Computed values

Q: What does EAM (force field) give for ZrTiW12 (space group Cmmm)?
A: The Voigt–Reuss–Hill shear modulus is 126.5 GPa, the Hill Young's modulus EH is 327.3 GPa, the maximum zone-centre vibrational frequency of the computational cell is 355.6 cm-1, the mixing enthalpy with respect to Fmmm TiW6 and Fmmm ZrW6 is -20.94 meV per atom, the Poisson's ratio from the Hill-averaged bulk and shear moduli is 0.294 and the polycrystalline longitudinal sound velocity is 5.033 km s⁻¹.

Task: estimate the MACE-MPA-0 (machine-learned potential) result for ZnZrHf (space group I4mm).
Answer: Voigt–Reuss–Hill shear modulus 41.00 GPa, Hill Young's modulus EH 109.7 GPa, C11 161.1 GPa, C12 70.10 GPa, C13 106.2 GPa and C33 123.2 GPa

Task: estimate the DFT-PBE result for CdSe (space group Fm-3m).
Answer: Voigt–Reuss–Hill shear modulus 27.23 GPa, Hill Young's modulus EH 71.11 GPa, C11 103.5 GPa, C12 39.84 GPa, C44 24.53 GPa and Poisson's ratio from the Hill-averaged bulk and shear moduli 0.306
As measured, CdSe (P63mc) has a shear modulus of 15.3 GPa, a Young's modulus of 42 GPa and a Poisson's ratio of 0.37.

Task: estimate the GFN1-xTB (tight binding) result for PbGeSi4N8 (space group Pm).
Answer: Voigt–Reuss–Hill shear modulus 63.37 GPa, Hill Young's modulus EH 166.2 GPa and maximum zone-centre vibrational frequency of the computational cell 874.2 cm-1

Task: estimate the SevenNet-l3i5 (machine-learned potential) result for AuPt7 (space group Fm-3m).
Answer: Voigt–Reuss–Hill shear modulus 50.31 GPa, Hill Young's modulus EH 140.6 GPa, C11 267.9 GPa, C12 207.6 GPa, C44 70.90 GPa and maximum zone-centre vibrational frequency of the computational cell 153.5 cm-1

Q: What does PET-OMat-S (machine-learned potential) give for Zn3SSeTe (space group P3m1)?
A: The Voigt–Reuss–Hill shear modulus is 24.56 GPa, the Hill Young's modulus EH is 63.81 GPa, the C11 is 90.29 GPa, the C12 is 33.93 GPa, the C13 is 32.34 GPa and the C33 is 98.56 GPa.

Q: What does PET-OMAD-S (machine-learned potential) give for AlGaIn4AsP5 (space group Cm)?
A: The Voigt–Reuss–Hill shear modulus is 32.80 GPa, the Hill Young's modulus EH is 84.71 GPa, the maximum zone-centre vibrational frequency of the computational cell is 386.3 cm-1, the mixing enthalpy with respect to Cm In4GaAlAs6 and Cm In4GaAlP6 is 6.056 meV per atom, the Poisson's ratio from the Hill-averaged bulk and shear moduli is 0.291 and the theoretical Vickers hardness (Hv, empirical model) is 4.953 GPa.

Task: estimate the DFT-PBEsol result for SnGa4O8 (space group C2/m).
Answer: Voigt–Reuss–Hill shear modulus 67.32 GPa, Hill Young's modulus EH 176.2 GPa and Poisson's ratio from the Hill-averaged bulk and shear moduli 0.309

Q: What does PET-OMat-S (machine-learned potential) give for MoWGe2Si2 (space group P4mm)?
A: The Voigt–Reuss–Hill shear modulus is 139.8 GPa, the Hill Young's modulus EH is 333.9 GPa, the C11 is 327.5 GPa, the C12 is 124.9 GPa, the C13 is 84.75 GPa and the C33 is 392.9 GPa.

Q: What does SevenNet-l3i5 (machine-learned potential) give for K2Rb3CsBr6 (space group Cmmm)?
A: The Voigt–Reuss–Hill shear modulus is 5.44 GPa, the Hill Young's modulus EH is 14.49 GPa, the maximum zone-centre vibrational frequency of the computational cell is 104.3 cm-1, the mixing enthalpy with respect to P4/mmm CsRbBr2 and P4/mmm RbKBr2 is 5.667 meV per atom, the Poisson's ratio from the Hill-averaged bulk and shear moduli is 0.331 and the polycrystalline longitudinal sound velocity is 2.464 km s⁻¹.

Task: estimate the GFN1-xTB (tight binding) result for zinc-blende InP (space group F-43m).
Answer: Voigt–Reuss–Hill shear modulus 25.69 GPa, Hill Young's modulus EH 68.45 GPa, C11 91.18 GPa, C12 56.53 GPa, C44 33.45 GPa and Poisson's ratio from the Hill-averaged bulk and shear moduli 0.332
When it is measured, the shear modulus is 36.5 GPa (zincblende, isotropic polycrystal average), the Young's modulus is 89 GPa, the C11 is 102.2 GPa (zinc blende, 300 K), the C12 is 57.3 GPa (zinc blende, 300 K), the C44 is 46 GPa (single crystal, 298 K) and the Poisson's ratio is 0.369 (zincblende, 300 K, stress and strain within {111} plane; derived from measured elastic constants, ultrasonic wave velocity).

Task: estimate the DFT-PBE result for InSb-I (remark: doubtful).
Answer: Voigt–Reuss–Hill shear modulus 13.73 GPa, Hill Young's modulus EH 36.64 GPa, C11 50.24 GPa, C12 29.96 GPa, C44 16.83 GPa and Poisson's ratio from the Hill-averaged bulk and shear moduli 0.334
Experiment gives it a shear modulus of 24.2 GPa (zincblende, isotropic polycrystal average), a Young's modulus of 61.9 GPa (zincblende, isotropic polycrystal average), a C11 of 66.08 GPa (zinc blende, 300 K), a C12 of 36.7 GPa (single crystal, 298 K, adiabatic), a C44 of 31.1 GPa (cubic) and a Poisson's ratio of 0.298 (isotropic average of measured elastic constants).

Q: What does MACE-MPA-0 (machine-learned potential) give for NbTaAlScO8 (space group P2)?
A: The Voigt–Reuss–Hill shear modulus is 70.33 GPa, the Hill Young's modulus EH is 187.2 GPa, the maximum zone-centre vibrational frequency of the computational cell is 793.9 cm-1 and the mixing enthalpy with respect to P2 Sc2TaNbO8 and P2 Al2TaNbO8 is 16.68 meV per atom.

Task: estimate the SevenNet-0 (machine-learned potential) result for MgScGaO4 (space group R3m).
Answer: Voigt–Reuss–Hill shear modulus 60.53 GPa, Hill Young's modulus EH 159.9 GPa, C11 233.2 GPa, C12 118.5 GPa, C13 105.8 GPa and C33 217.0 GPa

Q: What does MACE-MPA-0 (machine-learned potential) give for CoFeW4B4 (space group C2/m)?
A: The Voigt–Reuss–Hill shear modulus is 203.8 GPa, the Hill Young's modulus EH is 520.6 GPa, the maximum zone-centre vibrational frequency of the computational cell is 684.8 cm-1, the mixing enthalpy with respect to Immm W2FeB2 and Immm W2CoB2 is -2.704 meV per atom, the Poisson's ratio from the Hill-averaged bulk and shear moduli is 0.278 and the polycrystalline longitudinal sound velocity is 6.815 km s⁻¹.

Task: estimate the DFT-PBE result for rocksalt NaBr (space group Fm-3m).
Answer: Voigt–Reuss–Hill shear modulus 11.17 GPa, Hill Young's modulus EH 28.11 GPa, C11 37.87 GPa, C12 10.10 GPa, C44 9.65 GPa and Poisson's ratio from the Hill-averaged bulk and shear moduli 0.258
Experiment gives it a shear modulus of 11.6 GPa, a Young's modulus of 28 GPa (cubic, polycrystal, 293 K), a C11 of 48 GPa (4.2 K), a C12 of 9.7 GPa (rock-salt, single crystal, 293 K), a C44 of 9.7 GPa (rock-salt, single crystal, 293 K) and a Poisson's ratio of 0.26.

Task: estimate the MACE-MPA-0+D3(BJ) (machine-learned potential) result for ordered Hf0.5Zr0.5O2 (space group I-4m2).
Answer: Voigt–Reuss–Hill shear modulus 35.68 GPa, Hill Young's modulus EH 99.76 GPa, C11 290.1 GPa, C12 106.1 GPa, C13 122.4 GPa and C33 202.4 GPa

Q: What does MACE-MPA-0 (machine-learned potential) give for Rh4MgCaO8 (space group F-43m)?
A: The Voigt–Reuss–Hill shear modulus is 27.10 GPa, the Hill Young's modulus EH is 76.65 GPa and the maximum zone-centre vibrational frequency of the computational cell is 562.7 cm-1.

Q: What does DFT-r2SCAN give for LaSiGeNbO8 (space group I-4m2)?
A: The Voigt–Reuss–Hill shear modulus is 52.19 GPa, the Hill Young's modulus EH is 142.3 GPa, the C11 is 296.9 GPa, the C12 is 56.69 GPa, the C13 is 114.0 GPa and the C33 is 459.0 GPa.

Q: What does PET-MAD-S 1.6 (machine-learned potential) give for zincblende GaSb (space group F-43m)?
A: The Voigt–Reuss–Hill shear modulus is 28.40 GPa, the Hill Young's modulus EH is 71.26 GPa, the C11 is 73.81 GPa, the C12 is 35.72 GPa, the C44 is 37.12 GPa and the Poisson's ratio from the Hill-averaged bulk and shear moduli is 0.255.
In experiments on GaSb (F-43m), the shear modulus is 34.2 GPa (isotropic average of measured elastic constants), the Young's modulus is 85 GPa (polycrystal, 298 K), the C11 is 88.4 GPa (cubic, single crystal), the C12 is 40.4 GPa (ZnS type, single crystal, adiabatic), the C44 is 43.16 GPa (single crystal, 298 K) and the Poisson's ratio is 0.3 (sphalerite).

Q: What does SevenNet-0 (machine-learned potential) give for Si6Ge2CSn3 (space group Cm) (remark: doubtful: it relaxed to a cell whose proportions differ from the given one's by over 8%)?
A: The Voigt–Reuss–Hill shear modulus is 20.14 GPa, the Hill Young's modulus EH is 53.84 GPa, the maximum zone-centre vibrational frequency of the computational cell is 536.5 cm-1, the Poisson's ratio from the Hill-averaged bulk and shear moduli is 0.337, the theoretical Vickers hardness (Hv, empirical model) is 3.041 GPa and the polycrystalline longitudinal sound velocity is 4.367 km s⁻¹.

Q: What does PET-OMat-S (machine-learned potential) give for In6AsSb5 (space group Cm)?
A: The Voigt–Reuss–Hill shear modulus is 18.25 GPa, the Hill Young's modulus EH is 47.49 GPa, the maximum zone-centre vibrational frequency of the computational cell is 186.1 cm-1, the Poisson's ratio from the Hill-averaged bulk and shear moduli is 0.301, the theoretical Vickers hardness (Hv, empirical model) is 2.756 GPa and the polycrystalline longitudinal sound velocity is 3.454 km s⁻¹.

Q: What does PET-MAD-S 1.6 (machine-learned potential) give for CsK3Ag2SbBi (space group Pm)?
A: The Voigt–Reuss–Hill shear modulus is 7.80 GPa, the Hill Young's modulus EH is 20.25 GPa, the maximum zone-centre vibrational frequency of the computational cell is 178.9 cm-1 and the mixing enthalpy with respect to Amm2 K4Ag2SbBi and Amm2 Cs4Ag2SbBi is 13.22 meV per atom.

Task: estimate the BLYP result for Zn4S3O (space group P-43m) (remark: doubtful: the differences between the cells may be largely numerical noise or rounding).
Answer: Voigt–Reuss–Hill shear modulus 35.25 GPa and Hill Young's modulus EH 91.54 GPa